Computed values

compound, symmetry, system, theory, remark, result, measured
Ag3Sn4, R-3m, constrained to the Ag3Al4 lattice, DFT-PBEsol, -, mean distance to the nearest neighbour 2.685 Å; mean distance from the Sn site to its 12 nearest neighbours 2.883 Å, -
HfN2SiTi4, P-6m2, -, DFT (r2SCAN), -, density of states within about 0.2 eV of the Fermi level 0.608 states/eV per atom, -
cubic perovskite barium metatitanate, -, -2.4% biaxial strain parallel to (001), rigid-ion Morse (force field), -, volume 12.6 Å³ per atom, unstrained BaTiO3 (Pm-3m): volume 12.86 Å³/atom (diffraction)
C7H8O2S, P-1, -, OFR2, doubtful: it includes the strain energy of another functional's geometry, formation energy -0.21 eV per atom, -